Calculated properties

With BEEF-vdW, we obtain for Mn<sub>2</sub>Co<sub>2</sub>Al<sub>7</sub> (No. 12) a magnetic moment of 0.36 μB/atom.
Calculations on CoPd<sub>4</sub>Al<sub>5</sub> (No. 123) with PBEsol+SOC yield a magnetic moment of 0.06 μB/atom.
With DFT-HSE06, we obtain for NpTe (Pm-3m) a magnetic moment of 2.49 μB/atom.
With DFT-r2SCAN, we obtain for TiMnCo<sub>4</sub> (No. 216) (-1.5% biaxial strain in the (001) plane) (remark: doubtful) a magnetic moment of 1.49 μB/atom.
With DFT-HSE06, we obtain for Co<sub>3</sub>GeTe<sub>4</sub> (No. 121) a magnetic moment of 1.12 μB/atom.
Calculations on Pt<sub>5</sub>NiAg<sub>4</sub> (No. 123) with DFT-PBEsol yield a magnetic moment of 0.14 μB/atom.
Calculations on UMo<sub>6</sub>S<sub>8</sub> (No. 148) (+3% biaxial strain in the (10-10) plane, other dimensions held) with DFT-PBEsol yield a magnetic moment of 0.14 μB/atom.
With DFT-r2SCAN, we obtain for ordered PuSe<sub>0.25</sub>S<sub>0.75</sub> (No. 221) a magnetic moment of 2.86 μB/atom.
Calculations on TiMo2S6 (P-31m) (on the lattice of TiSn2S6) with DFT-HSE06 yield a magnetic moment of 0.44 μB/atom.
Calculations on IrCoAl<sub>2</sub> (No. 123) with SCAN yield a magnetic moment of 0.11 μB/atom.
Calculations on OsTe<sub>2</sub>Br<sub>12</sub> (No. 12) with optB88-vdW yield a magnetic moment of 0.13 μB/atom.
Calculations on chromium sulfide bromide (CrSBr) (No. 59) with rev-vdW-DF2 yield a magnetic moment of 1.00 μB/atom. When it is measured, the saturation moment per atom is 0.9167 μB (orthorhombic layered van der Waals, single crystal, in a saturating field, magnetization).